DFT results

PBEsol run on SC16 aluminum arsenide finished: mean atomic volume = 20.9 Å³/atom; vs expt.: AlAs (F-43m): volume = 22.67 Å³/atom (diffraction)
r²SCAN+SOC run on Ba2AuCu2 (R-3m), fixed Ba2RhCu2 cell finished: mean density of states in a window of roughly ±0.2 eV centred on EF = 0.682 states/eV per atom
HSE06 run on CoBiTe (Pmn2_1) finished: mean atomic volume = 22.0 Å³/atom
r2SCAN run on MgVO3 (Cmcm), uniaxially strained by -3% along [001] (remark: without LO-TO splitting) finished: maximum zone-center phonon frequency (no LO-TO splitting) = 993 cm⁻¹
r2SCAN run on InGa3N3Sb (Pm) (remark: without LO-TO splitting) finished: maximum zone-center phonon frequency (no LO-TO splitting) = 719 cm⁻¹
rev-vdW-DF2 run on BaSbSi (P-6m2) finished: mean atomic volume = 32.6 Å³/atom
PBEsol run on zinc blende ZnS finished: modulus of rigidity (Hill average) = 34.95 GPa, VRH Young's modulus = 91.38 GPa, second-order elastic constant C11 = 107.2 GPa, second-order elastic constant C12 = 64.97 GPa, second-order elastic constant C44 = 48.98 GPa; vs expt.: shear modulus = 33 GPa (cubic, polycrystal, 293 K), Young's modulus = 75 GPa (zincblende), C11 = 108 GPa (cubic, single crystal, 298 K), C12 = 65 GPa (sphalerite, single crystal, 298 K), C44 = 44.83 GPa (cubic, single crystal, 300 K, ultrasonic)
GW (G0W0@r²SCAN) run on Ga2Se3 (I41md) finished: calculated energy gap = 3.21 eV; vs expt.: Ga2Se3 (phase not stated): band gap = 2.0 eV
SOGGA run on Cu2HgSiSTe2Se (Cm) (remark: without LO-TO splitting) finished: maximum zone-center phonon frequency (no LO-TO splitting) = 453 cm⁻¹
vdW-DF-C09 run on CuIn2 (P4/nmm) (remark: doubtful) finished: mean density of states in a window of roughly ±0.2 eV centred on EF = 0.368 states/eV per atom
HSE06 run on Pd4SiGe (Imma) finished: mean density of states in a window of roughly ±0.4 eV centred on EF = 0.138 states/eV per atom, ΔE_mix vs. P4/nmm Pd2Si and P4/nmm Pd2Ge = 5.277 meV per atom
SevenNet-l3i5 (machine-learned potential) run on AuBiAs (P3m1) finished: heat of formation = -0.02 eV atom⁻¹
PBEsol run on Cu2SnS3 (dicopper tin trisulfide) (Imm2), +2% isotropic strain within the (001) plane finished: wavenumber of the lowest-lying optical phonon at the Brillouin zone centre (negative if imaginary) = 64.27 cm⁻¹
G0W0+BSE run on La2ZnPdO6 (R-3) (remark: doubtful) finished: binding energy of the first direct exciton = 0.735 eV, refractive index n at 589 nm with electron-hole interaction = 2.473
vdW-DF-cx run on LiGaSi2O6 (C222) finished: calculated Eg (direct) = 4.904 eV
HSE06 run on TiAgCu4 (F-43m) finished: mean atomic volume = 13.5 Å³/atom
HSE06 run on MgLaAgP2 (Cm) finished: highest Γ-point phonon frequency of the simulation cell = 303.7 cm⁻¹
vdW-DF-cx run on Ba2RuCuN (P4/mmm) finished: mean density of states in a window of roughly ±0.2 eV centred on EF = 0.393 states/eV per atom
PET-MAD-S 1.6 (machine-learned potential) run on Sr2AlVO6 (Fm-3m) (remark: without LO-TO splitting) finished: maximum zone-center phonon frequency (no LO-TO splitting) = 813 cm⁻¹
RPA@r²SCAN run on NaLiS (F-43m) finished: heat of formation = -1.41 eV atom⁻¹
r2SCAN run on Pb3Hg2Se3Te2 (Cm) (remark: doubtful: this method may have relaxed the cell to another structure than the given one) finished: calculated Eg (direct) = 0.901 eV
PET-OMat-S+D3(BJ) (machine-learned potential) run on LiCuGa2Se2S2 (C2), -2.4% isotropic strain within the (010) plane finished: wavenumber of the lowest-lying optical phonon at the Brillouin zone centre (negative if imaginary) = 65.27 cm⁻¹
rMS-RPBEl run on IrGaO4 (I41md) finished: mean density of states in a window of roughly ±0.4 eV centred on EF = 0.384 states/eV per atom
optB88-vdW run on Nb5In3 (Cmmm) finished: mean density of states in a window of roughly ±0.2 eV centred on EF = 0.648 states/eV per atom
PBEsol run on MgAs2O6 (C2/m) finished: mean atomic volume = 12.5 Å³/atom
PBEsol run on zinc blende gallium antimonide (F-43m) finished: highest Γ-point phonon frequency of the simulation cell = 219.3 cm⁻¹
PBEsol run on HgMg2S2Se (R3m) finished: highest Γ-point phonon frequency of the simulation cell = 333.4 cm⁻¹
r2SCAN run on HfB (hafnium monoboride) (Cmcm), fixed NbB cell finished: electron-phonon interaction constant lambda = 0.398, 300 K electron mean free path = 6.289 nm
HSE06 run on HfSeH2 (Pmn2_1), uniaxially strained by +1% along [100] finished: mean atomic volume = 11.8 Å³/atom
r²SCAN+SOC run on MgYZn2Al (I-4m2) finished: mean atomic volume = 19.5 Å³/atom
r2SCAN run on Ba2CrNbS6 (Fm-3m) (remark: not the ground state) finished: heat of formation = -1.61 eV atom⁻¹
r2SCAN run on TiAgGa (P4/nmm) finished: basal-plane ρe-ph at 300 K = 54.95 μΩ·cm, phonon-limited resistivity along the c axis at 300 K = 87.89 μΩ·cm, electron-phonon interaction constant lambda = 0.773, 300 K electron mean free path = 2.942 nm